{"compound": "Cd2ZnS3", "space_group": "Imm2, No. 44", "system": "(100) surface", "method": "r²SCAN+rVV10", "ionisation energy [eV]": 6.26}
{"compound": "ZrGe2O6", "space_group": "P-31m", "method": "HSEsol", "net magnetization [μB per atom]": 0.00}
{"compound": "Mg2IrGa3", "space_group": "Cmcm, No. 63", "method": "r²SCAN", "net magnetization [μB per atom]": 0.00}
{"compound": "GaAl2As3", "space_group": "Cc", "system": "(010) surface", "method": "band alignment in G0W0 (on r²SCAN's bands)", "IP (G0W0) [eV]": 6.20, "electron affinity χ of the lowest-energy surface from G_0W_0 [eV]": 3.82}
{"compound": "Hf15ReO32", "space_group": "P1", "method": "r²SCAN", "formation energy per atom [eV/atom]": -3.62}
{"compound": "hexagonal gadolinium trichloride", "method": "HSE06", "calculated E_g (direct) [eV]": 5.30}
{"compound": "tristrontium aluminate", "space_group": "R32, No. 155", "method": "r²SCAN", "shear modulus G [GPa]": 46, "elastic modulus [GPa]": 115}
{"compound": "Ba2SrUO6", "space_group": "P2_1/c, No. 14", "method": "r²SCAN", "incompressibility [GPa]": 98}
{"compound": "Nd3BiO6", "space_group": "Ia-3, No. 206", "method": "the study of doping limits (r²SCAN, against HSE06's band edges)", "E_F − E_V at the p-type doping limit [eV]": 0.10, "n-type doping limit below the CBM [eV]": 1.74}
{"compound": "ZnZr6N4", "space_group": "Cmcm, No. 63", "system": "palladium in an interstitial position (Pd_i)", "method": "r²SCAN", "remark": "with one Zn atom pushed out of its site", "effective volume of one added palladium atom [Å³]": 18.9}
{"compound": "HgCr2O4", "space_group": "Fd-3m", "method": "r²SCAN", "formation energy per atom [eV/atom]": -1.85}
{"compound": "Y4Ni3Bi8", "space_group": "P-4m2", "system": "(001) surface, no spin", "method": "r²SCAN+rVV10", "surface energy σ [J/m²]": 0.74}
{"compound": "Ba3Ag3Cd2", "space_group": "Cmcm", "method": "r²SCAN", "shear modulus G [GPa]": 8, "elastic modulus [GPa]": 23}
{"compound": "Sc7SbS5", "space_group": "Cmcm, No. 63", "method": "r²SCAN", "incompressibility [GPa]": 98}
{"compound": "BeSnP2", "space_group": "I-42d", "method": "an optimally tuned hybrid with spin-orbit coupling", "calculated bandgap [eV]": 1.63}
{"compound": "zircon (ZrSiO4)", "experiment": "shear modulus = 109.3 GPa (single crystal, 295 K, Voigt-Reuss-Hill average of measured adiabatic elastic constants), Young's modulus = 165 GPa (zircon, ceramic, 298 K)", "method": "r²SCAN", "shear modulus G [GPa]": 106, "elastic modulus [GPa]": 276}
{"compound": "Gd2MoO6", "space_group": "C2/c, No. 15", "system": "(221) surface", "method": "r²SCAN+U", "surface energy σ [J/m²]": 0.89}
{"compound": "ScIn3N4", "space_group": "Cm, No. 8", "method": "r²SCAN+rVV10", "incompressibility [GPa]": 146}
{"compound": "Ta5Mo2", "space_group": "C2/m, No. 12", "method": "r²SCAN", "formation energy per atom [eV/atom]": -0.14}
{"compound": "Na2CdS2", "space_group": "P3m1", "method": "a fit to the RPA's screening (on r²SCAN's bands)", "reciprocal screening length [Å⁻¹]": 1.19}
{"compound": "stannite-type CZGeS", "experiment": "density = 4.354 g/cm³ (stannite, 300 K, X-ray)", "method": "r²SCAN", "density [g cm⁻³]": 4.41, "energy above the convex hull of competing phases [meV atom⁻¹]": -1, "atomisation energy per atom [eV/atom]": 3.68}
{"compound": "Ta3CP", "space_group": "Cmcm, No. 63", "system": "nonmagnetic calculation", "method": "r²SCAN", "volume [Å³/atom]": 13.9}
{"compound": "hexagonal lanthanum oxysulphide", "space_group": "P-3m1, No. 164", "method": "r²SCAN", "shear modulus G [GPa]": 53, "elastic modulus [GPa]": 135}
{"compound": "CaAg4MgS4", "space_group": "P-3m1", "method": "r²SCAN", "net magnetization [μB per atom]": 0.00}
{"compound": "pyrochlore Mn2In2O7", "experiment": "bulk modulus = 240 GPa (powder, high-pressure X-ray diffraction)", "method": "r²SCAN", "incompressibility [GPa]": 224}
{"compound": "PbLaO", "space_group": "P4/nmm", "system": "(101) surface", "method": "r²SCAN", "E_vac − E_F [eV]": 3.11}
{"compound": "TlLaZrO4", "space_group": "P4/nmm", "method": "r²SCAN+rVV10", "density [g cm⁻³]": 7.41, "energy above the convex hull of competing phases [meV atom⁻¹]": 92, "atomisation energy per atom [eV/atom]": 6.48}
{"compound": "In7NbSe20", "space_group": "P1", "system": "(010) surface", "method": "r²SCAN+rVV10", "surface energy σ [J/m²]": 0.18}
{"compound": "Ag2MgGeO4", "space_group": "I-4, No. 82", "system": "(123) surface", "method": "r²SCAN", "remark": "may be polar", "surface energy σ [J/m²]": 1.05}
{"compound": "AgMg2GaSe4", "space_group": "I-42m", "method": "r²SCAN+rVV10", "density [g cm⁻³]": 4.46, "energy above the convex hull of competing phases [meV atom⁻¹]": 17, "atomisation energy per atom [eV/atom]": 3.56}
{"compound": "MgCd2Te3", "space_group": "Cc", "method": "HSE06", "formation energy per atom [eV/atom]": -0.74}
{"compound": "Yb5Si3", "space_group": "P63/mcm", "method": "r²SCAN", "elongation of the equilibrium crystal habit": 1, "degree of flatness of the equilibrium particle shape": 1.26, "weighted surface energy of the Wulff shape [J/m²]": 0.98, "formation energy at a particle size of 5 nm [eV/atom]": -0.411, "proportion of the equilibrium crystal habit covered by {0001} faces [%]": 4.9}